According to DFT (LDA), the Ge-I(001) surface (10.1-Å-thick slab passivated with hydrogen) (remark: doubtful: it includes the strain energy of another functional's geometry) has a surface energy γ relative to the bulk crystal and gas-phase H2 of 0.370 J m⁻².

At the DFT-PBEsol level, the RuAl2(110) surface (space group I4/mmm) (slab thickness = 4.4 Å) shows a surface energy of 2.01 J m⁻².

At the DFT-PBEsol level, the Gd2O2Se(11-20) surface (space group P-3m1) (slab thickness = 5.8 Å) shows a surface energy of 1.09 J m⁻².

At the HSE06@PBE level, the (0001) surface of β-Ge3N4 (space group P63/m) (4.6 Å film) shows an E_vac − E_CBM of 5.46 eV.

According to DFT-PBE, ordered Ge0.25Sn0.25Si0.5O2 (space group P3) (remark: doubtful: the cell and its end members may not have kept one structure) has a mixing enthalpy with respect to P3 GeSi3O8 and P3 GeSn3O8 of 3.648 meV per atom.

According to DFT (r2SCAN), the zinc-blende BP(110) surface (slab thickness = 11.2 Å) has a computed direct gap E_g,dir of 1.392 eV. In experiments on BP (F-43m), the smallest direct gap is 4.25 eV (film, photo- and electroreflectance).

At the DFT-PBEsol level, a slab cut parallel to the (110) plane of BeFeNiSi (≈8 Å thick, Be → Zn substitution at the outermost Be sites) shows a D(E) averaged from about 0.2 eV below to about 0.2 eV above E_F of 0.606 states/eV per atom and a degree of spin polarisation around E_F of -24.68 %.

At the DFT (LDA) level, the (100) surface of HfO2 (space group Pca21) (7.9 Å film) shows an ionization potential of 7.43 eV.

According to DFT-PBEsol, the (11-20) surface of Ti2SiGe (space group P-6m2) (5.2 Å film) has an electron work function of 3.88 eV.

At the AM05 level, Nb4AsP3 (space group Pmm2) shows a D(E) averaged from about 0.4 eV below to about 0.4 eV above E_F of 0.280 states/eV per atom.

At the MACE-MPA-0 (machine-learned potential) level, a neutral Ta-on-Nb antisite in TaNbC2 (space group R-3m) (28-atom cell, from the pure elements) shows a defect formation enthalpy ΔH_f of -0.19 eV.

At the DFT-PBE level, the HfVO4(010) surface (space group Cmmm) (slab thickness = 10.0 Å) shows an electron work function of 4.99 eV.

According to DFT-PBE, the TiNbO4(100) surface (space group Cmmm) (slab thickness = 13.2 Å) has an electron work function of 4.92 eV.

At the DFT (r2SCAN) level, a neutral silver-site vacancy in AgReO4 (space group I41/a) (supercell of 24 atoms) shows a M_tot per cell of 0.999 μB and a highest spin magnetic moment among all atomic sites of 0.229 μB.

According to DFT (r2SCAN), a neutral K vacancy in perovskite KNiF3 (space group Pm-3m) (40-atom cell) (remark: doubtful) has a M_tot per cell of 0.000 μB and a highest spin magnetic moment among all atomic sites of 1.753 μB.

According to DFT (r2SCAN), the γ-AlH3(010) surface (slab thickness = 3.7 Å) has an ionization potential of 6.52 eV.

According to DFT (LDA), RuIr (space group P-6m2) (remark: doubtful: it includes the strain energy of another functional's geometry) has an E_f of -0.01 eV/atom.

According to PET-OMat-S+D3(BJ) (machine-learned potential), an isolated sheet of ordered SnTe0.5S0.5Se (space group P2/m) (thickness of 2 layers) has a cleaving energy of 0.38 J m⁻².

According to DFT (r2SCAN), the Mo3CP2(10-10) surface (space group R32) (slab thickness = 6.2 Å) has a D(E) averaged from about 0.2 eV below to about 0.2 eV above E_F of 0.589 states/eV per atom.

According to r2SCAN+D3(BJ), a neutral selenium-site vacancy (site 2 of 4) in NbMoS2Se2 (space group P3m1) (supercell of 36 atoms) has a mean outward displacement of first-shell atoms from the defect site of 0.018 Å and a largest displacement of a host atom of 0.075 Å.

At the DFT (r2SCAN) level, the Zr2Fe(101) surface (space group I4/mcm) (slab thickness = 4.2 Å) shows a nearest-neighbor distance averaged over all atoms of 2.432 Å, a distance between the top and bottom atomic planes of the slab of 2.614 Å and a minimum distance between any two atoms of 2.369 Å.

At the Stillinger-Weber (force field) level, Zn4CdHgS6 (space group Pm) shows a speed of sound (shear waves, polycrystal) of 2.530 km s⁻¹ and a Debye temperature derived from elastic moduli of 303.8 K.

According to PET-MAD-S 1.6 (machine-learned potential), Al6As2PSb3 (space group P31m) has an E_f of -0.39 eV/atom.

According to hybrid DFT (HSE06), indium substituting for germanium (site 2 of 3) in ordered Si1.5Ge1.5N4 (space group Pm) (1 out of 6) (remark: doubtful) has a M_tot per cell of 0.997 μB and a highest spin magnetic moment among all atomic sites of 0.296 μB.